Calculated properties

Crystal, Symmetry, Case, Method, Result, observed
fcc Ti, -, -, LAK, atomic volume 18.2 A^3/atom, Ti (P63/mmc): volume 17.64 Å³/atom (diffraction)
Ni3Pd, Fm-3m, -, PET-OMat-S (machine-learned potential), atomic volume 12.1 A^3/atom, -
cubic perovskite AgTaO3, -, (001) plane strained biaxially by -1%, r²SCAN, atomic volume 12.3 A^3/atom, unstrained AgTaO3 (R3c): volume 12.10 Å³/atom (diffraction)
K4ZnP2, R-3m, +1.5% shear strain between [0001] and [1-100], PBE, conduction-band effective mass 0.27 m_0, -
SbNiS3, No. 12, -, rVV10, Debye characteristic temperature from elastic data 212.9 K, -
Sn2GeSeTe2, No. 164, (0001) plane strained biaxially by +0.8%, PBE, atomic volume 29.9 A^3/atom, -
C2Si3, Cm, -, r²SCAN, average DOS within approximately ±0.2 eV of the Fermi level 0.111 states/eV per atom, -
Sn4Te3Se, R3m, -, PET-OMat-S (machine-learned potential), C44 27.29 GPa; Poisson's ratio (Hill) 0.259; longitudinal wave speed cL in a polycrystal 2.993 km/s; polycrystalline shear wave velocity 1.708 km/s; Debye characteristic temperature from elastic data 177.2 K, -